Simulation summary

According to r2SCAN, Hf5Tc2Ni3Sb5 (space group C2) has a volume of 20 Å³ per atom.
At the r2SCAN+D4 level, orthorhombic TiO(SO4) (titanium oxide sulfate) (space group Cmc21, #36) shows a volume of 13 Å³ per atom. As measured, TiO(SO4) (Pnma) has a volume of 12.95 Å³/atom (298 K, diffraction).
According to r2SCAN, tetragonal ScCoBN (space group P4/nmm, #129) has a volume of 10 Å³ per atom.
According to r2SCAN, rhombohedral LaNi3H6 (space group R-3m, #166) has a volume of 8 Å³ per atom.
At the r2SCAN level, tetragonal ScZn2Ge (space group P4/mmm, #123) shows a volume of 16 Å³ per atom.
According to r2SCAN, hexagonal BiGaO3 (space group P63, #173) has a volume of 14 Å³ per atom.
According to r2SCAN+D4, tetragonal AsIO4 (space group P4/n, #85) has a volume of 16 Å³ per atom.
At the r2SCAN level, rhombohedral Ti5C3N2 (space group R-3m, #166) shows a volume of 10 Å³ per atom.
According to LDA, orthorhombic Pb2HfO4 (space group Fmm2, #42) has a volume of 15 Å³ per atom.
At the r2SCAN level, orthorhombic Mg2Pd (space group Pnma, #62) shows a volume of 18 Å³ per atom.
At the r2SCAN+rVV10 level, orthorhombic Cs3NbSe2S2 (space group Fmm2, #42) shows a volume of 38 Å³ per atom.
According to r2SCAN, trigonal SrTiTa2S6 (space group P-31m, #162) has a volume of 22 Å³ per atom.
At the r2SCAN+rVV10 level, La3Ge3Cl2 (space group C2/m) shows a volume of 26 Å³ per atom. Experimentally, La3Ge3Cl2 (C2/m) has a volume of 25.76 Å³/atom (diffraction).
According to r2SCAN+rVV10, cubic Li2ZnSb (space group F-43m, #216) has a volume of 18 Å³ per atom.
At the r2SCAN+rVV10 level, trigonal ZrV2O6F2 (space group P-3m1, #164) shows a volume of 15 Å³ per atom.
At the r2SCAN level, DyTl3 (space group Pm-3m) shows a volume of 26 Å³ per atom.